Band gap: calculated and measured

### hcp Tm (P63/mmc)
| source | value | notes |
|---|---|---|
| DFT (PBEsol) | 0.00 eV | calculated |
| DFT-LDA | 0.00 eV | calculated |
| measured | 0 eV | a metal, no gap |

### Gd4TiO4Se4 (C2/m)
| source | value | notes |
|---|---|---|
| HSE06 hybrid DFT | 1.31 eV | calculated |
| DFT (PBE) | 0.45 eV | calculated |
| r2SCAN meta-GGA | 0.73 eV | calculated |
| measured | 0.38 eV | polycrystal, transport gap |

### RbCuTeS3 (P21/c)
| source | value | notes |
|---|---|---|
| r²SCAN+rVV10 | 1.17 eV | calculated |
| measured | 1.95 eV | - |

### Bi4O7 (P-1)
| source | value | notes |
|---|---|---|
| DFT-LDA | 0.89 eV | calculated |
| HSE06 hybrid DFT | 2.19 eV | calculated |
| r2SCAN meta-GGA | 1.53 eV | calculated |
| measured | 1.89 eV | optical gap quoted from earlier work |
| measured | 1.82 eV | powder, UV-vis diffuse reflectance |